Calculated properties

Calculations on ordered Mg0.25Zn0.75O [I-42m, no. 121] (ε_biax = +2.4% in the (001) plane) with AM05 yield a volume per atom of 12.0 Å3/atom. With PET-OMAD-S (machine-learned potential), we obtain for SnCdTeSe [C2, no. 5] a volume per atom of 26.6 Å3/atom. With PET-OMat-S (machine-learned potential), we obtain for WNbC2 [P4/mmm, no. 123] a volume per atom of 10.9 Å3/atom. With r2SCAN, we obtain for SnO2 [C2/m, no. 12] a volume per atom of 14.0 Å3/atom. Measurements on SnO2 (P42/mnm) find a volume of 11.91 Å³/atom (diffraction). Calculations on ordered Sn0.25Si0.75O2 [C2/m, no. 12] with PET-OMat-S (machine-learned potential) yield a volume per atom of 9.1 Å3/atom. With PBEsol, we obtain for ZnCdAl4O8 [F-43m] a volume per atom of 10.0 Å3/atom. With MACE-MPA-0 (machine-learned potential), we obtain for C2Si3 [Cm, no. 8] (-3.6% [100] uniaxial strain) a volume per atom of 11.9 Å3/atom. Calculations on TiPtSiGe [Pmn2_1, no. 31] (+3% [100] uniaxial strain) with PET-OMat-S (machine-learned potential) yield a volume per atom of 16.3 Å3/atom. With PBEsol, we obtain for CoRuNi2 [C2/m, no. 12] a volume per atom of 11.2 Å3/atom. With r2SCAN+D3(BJ)-ATM, we obtain for trigonal Te (ε_biax = +1.6% in the (0001) plane) a volume per atom of 35.5 Å3/atom. In experiments on unstrained Te (P3121), the volume is 33.94 Å³/atom (diffraction). With r2SCAN, we obtain for NaBiTi2O6 [R3, no. 146] (+0.8% [0001] uniaxial strain) a volume per atom of 11.8 Å3/atom. With GFN1-xTB (tight binding), we obtain for Ti2CN [Pmmn, no. 59] (+1.6% [100] uniaxial strain) a volume per atom of 9.6 Å3/atom.